DFT results

Task: estimate the GGA-PBEsol result for L12 Pt3Ni.
Answer: density of states within about 0.2 eV of the Fermi level 1.589 states/eV per atom, spin polarisation near the Fermi level -43.56 %, shear modulus (Hill average) 99.64 GPa, Young's modulus (Hill average) 266.3 GPa, elastic constant C11 369.4 GPa and elastic constant C12 222.0 GPa

Q: What does GGA-PBEsol give for Ni1 V2 in Fm-3m?
A: The volume is 14.0 Å³/atom.

Q: What does rev-vdW-DF2 give for As1 Mn1 Te3 in C2/m?
A: The volume is 27.3 Å³/atom.

Task: estimate the PBE+D3(BJ) result for layered hexagonal aluminum nitride (started as P63/mmc).
Answer: volume 9.7 Å³/atom
In experiments on AlN (P63mc), the volume is 10.43 Å³/atom (diffraction).

Task: estimate the PW91 result for Ba3 Nb2 O9 Zr1 in P4/mmm.
Answer: density of states within about 0.4 eV of the Fermi level 0.185 states/eV per atom

Task: estimate the GGA-PBEsol result for a sheet of HfMoSe2Te2 (remark: doubtful: differences from other cells or methods may come from unequal k-meshes, smearings or other settings).
Answer: largest spin moment on one atom 0.000 μB

Q: What does GGA-PBE give for a nanosheet of gallium(II) sulfide (+0.8% uniaxial strain in its plane, at right angles to a shortest lattice vector)?
A: The calculated smallest direct gap is 2.436 eV.

Task: estimate the r²SCAN+rVV10 result for In2 S2 Se1 in P-3m1.
Answer: density of states within about 0.2 eV of the Fermi level 0.183 states/eV per atom

Task: estimate the r²SCAN result for RuCo2NiSi8 in C2/m (+1% biaxial strain in the (100) plane).
Answer: density of states within about 0.4 eV of the Fermi level 0.338 states/eV per atom, energy relative to the unstrained cell 2.382 meV/atom and mean in-plane stress, positive in tension 3.057 GPa

Task: estimate the PBE+D3(BJ) result for S3 Se1 Zr2 in R3m (remark: doubtful).
Answer: density of states within about 0.2 eV of the Fermi level 0.190 states/eV per atom

Q: What does GGA-PBEsol give for rock salt magnesium sulfide in Fm-3m (at 5 GPa)?
A: The volume is 16.7 Å³/atom.
Experiment gives MgS (Fm-3m) at ambient pressure a volume of 17.61 Å³/atom (diffraction).

Q: What does GGA-PBEsol give for Ba2TiPbO6 in Amm2 (+6.75% shear strain between [001] and [010])?
A: The mean distance to the nearest neighbour is 2.117 Å, the shortest distance from Pb to its first shell of neighbours is 2.048 Å and the longest distance from Pb to its first shell of neighbours is 2.229 Å.

Q: What does SevenNet-0 (machine-learned potential) give for C3 Si5 in R3m?
A: The volume is 12.3 Å³/atom.

Q: What does rev-vdW-DF2 give for Al4 La1 Ti1 in P6/mmm (+3% uniaxial strain along [11-20])?
A: The volume is 20.3 Å³/atom.

Task: estimate the LDA result for Al1 B3 Ga2 N6 in R3 (at 3 GPa).
Answer: calculated band gap 1.61 eV

Task: estimate the PBE+U result for FeGa2P3O12 in C2.
Answer: lattice constant a 8.866 Å, lattice constant b 5.014 Å, lattice constant c 11.35 Å and β of the conventional cell 90.60 °